Crystal	Space group	System	Theory	Remark	Cell volume per atom [A^3/atom]	observed
CuCs5O2Te	No. 123	at p = 1 GPa	LDA+U	-	33	-
B3AlSb4	No. 6	-	optB88-vdW	-	21	-
PdTiS2	No. 187	-	hybrid DFT (HSE06)	-	18	-
LaHS2	No. 11	-	BLYP	-	24	-
Sn3S2SeTe3	R3	-	rev-vdW-DF2	doubtful: it relaxed to a cell whose proportions differ from the given one's by over 8%	28	-
P2S	No. 12	-	DFT (LDA)	doubtful: it relaxed to a cell whose proportions differ from the given one's by over 8%	19	-
CaSr2O3	No. 164	-	DFT (r2SCAN)	-	16	-
SnCdPb2Se4	No. 10	-	optPBE-vdW	-	28	-
ZnHgTe2	P3m1	+1.5% biaxial strain in the (11-20) plane	DFT (PBEsol)	-	32	-
HfTiSe4	P2/m	at 4 GPa	r²SCAN+D3(BJ)+SOC	-	21	-
ordered GaAs0.25P0.25Sb0.5	No. 82	+1.5% strain applied along the [100] axis	DFT (r2SCAN)	-	25	-
Ba2GeSe4	No. 40	-	DFT (PBEsol)	-	31	Ba2GeSe4 (P21/m): volume 30.72 Å³/atom (diffraction)
FeSi2	No. 123	-	PET-OMat-S (machine-learned potential)	-	13	volume 12.88 Å³/atom (diffraction)
ordered ZnS0.4Se0.2Te0.4	No. 8	(001) biaxial strain, ε = +2%	DFT (r2SCAN)	-	24	-
Sc2AsBi	No. 194	at p = 1.5 GPa	TM	-	23	-
SiO2	No. 46	-	PET-OMAD-S+D3(BJ) (machine-learned potential)	-	18	SiO2 (P3221): volume 12.54 Å³/atom (diffraction)
Al2Zn3	No. 139	-	DFT (r2SCAN)	-	15	-
ZnTe	No. 156	-	PET-OMAD-S (machine-learned potential)	-	28	ZnTe (F-43m): volume 28.22 Å³/atom (diffraction)
GaLa4Mg	No. 123	-	BEEF-vdW	-	32	-
PtCoH6	No. 148	-	mBEEF	-	7	-
PtTe	No. 166	(0001) biaxial strain, ε = -1.6%	r²SCAN+D3(BJ)	-	23	unstrained PtTe (R-3m): volume 22.65 Å³/atom (diffraction)
ordered In0.2Al0.8Sb0.2As0.8	No. 44	at p = 6 GPa	DFT (r2SCAN)	-	23	-
Tl2SrO2	No. 166	-	r²SCAN+rVV10	-	21	-
PdMn2Ge	No. 123	-	PET-OMat-S (machine-learned potential)	-	14	-
chalcopyrite BeGeN2	-	(100) biaxial strain, ε = -0.8%	DFT (PBEsol)	-	9	-
Mg3HgO4	Pmmm	-	SevenNet-0 (machine-learned potential)	-	11	-
Pb2C	No. 119	-	optB88-vdW	-	26	-
Ba4PtP	P2/m	-	hybrid DFT (HSE06)	-	49	-
PbSnSi2S6	No. 149	-	rVV10	-	25	-
AuNaRb3ICl2	No. 6	-	vdW-DF-cx	-	37	-
Ag3PdCu2Sn2	Amm2	-	TM	-	16	-
CaCsBN2	No. 119	-	PET-MAD-S 1.6 (machine-learned potential)	-	24	-